crystal & symmetry & case & experimental value & functional & remark & result \\
\hline
monoclinic TiS3 & P21/m & - & a = 4.948, b = 3.379, c = 8.748 Å (single crystal, single-crystal X-ray diffraction, on the paper's own axes), density = 3.25 g/cm³ (x-ray) & PBE+D3(BJ) & - & cell parameter a 4.898 angstrom; b-axis length 3.375 angstrom; unit-cell edge length c 8.666 angstrom; crystallographic density D_x 3.366 g/cm^3; mean nearest-neighbour distance 2.247 angstrom; lattice angle β of the conventional cell 97.14 degrees \\
tetragonal GaAl3N4 & P-4m2 & -1.2% biaxial strain in the (110) plane & - & DFT-r2SCAN & - & E(ε) − E(0) 3.071 meV/atom; mean in-plane normal stress in the tension-positive convention -3.731 GPa \\
trigonal Te & P3221 & +1.6% uniaxial strain along [11-20], other dimensions held & - & PET-OMAD-S+D3(BJ) (machine-learned potential) & doubtful: it relaxed to a cell whose proportions differ from the given one's by over 8% & E(ε) − E(0) 1.633 meV/atom; uniaxial stress σ (positive in tension) 1.014 GPa \\
InGaAlSb3 & Imm2 & - & - & DFT-PBE & - & V/N 32.2 Å³/atom \\
L12 MgAg3 & - & +1.5% biaxial strain in the (001) plane, other dimensions held & - & optB88-vdW & without LO-TO splitting & ω_max(Γ) 216 1/cm \\
WMo3O8 & P-6m2 & -1% uniaxial strain along [1-100] & - & rev-vdW-DF2 & - & calculated E_gap 0.56 eV \\
tetragonal AuBr & I41/amd & at 6 GPa & - & DFT-r2SCAN & - & average electron effective mass 0.13 m_e \\
monoclinic CdSnO2 & P21/m & - & - & r²SCAN+D3(BJ) & - & average nearest-neighbor distance at the 4-coordinate Cd site 2.299 angstrom \\